PET-OMat-S (machine-learned potential) run on BaPtZn2Ga [I4mm] finished: bulk modulus B0 = 55 GPa
MACE-MPA-0 (machine-learned potential) run on PtZn2Al [P4/mmm] finished: bulk modulus B0 = 136 GPa
rVV10 run on Sn2PtWS3Se5 [Pm] finished: bulk modulus B0 = 32 GPa
PBEsol run on Al2PAs [I-42d] finished: bulk modulus B0 = 79 GPa
PBEsol run on MoSiSb [P4/nmm] finished: bulk modulus B0 = 150 GPa
SevenNet-0 (machine-learned potential) run on Ca2O5I [C2] finished: bulk modulus B0 = 64 GPa
PET-MAD-S 1.6 (machine-learned potential) run on HgZnSe2 [Cm] finished: bulk modulus B0 = 53 GPa
BEEF-vdW run on TiCr3N4 [Pm-3m] (remark: not the ground state) finished: bulk modulus B0 = 233 GPa
PET-MAD-S 1.6 (machine-learned potential) run on AgAl2AsTe2 [I-4m2] finished: bulk modulus B0 = 52 GPa
PBEsol run on BaAl2Se4 [I4/m] finished: bulk modulus B0 = 21 GPa
SevenNet-0+D3(BJ) (machine-learned potential) run on InPO4 [I4_1/amd] finished: bulk modulus B0 = 154 GPa; vs measured: InPO4 (Cmcm): bulk modulus = 97 GPa (powder, synchrotron XRD in a diamond anvil cell)
Stillinger-Weber (force field) run on Cd3Hg3Se2Te2S2 [Cm] finished: bulk modulus B0 = 52 GPa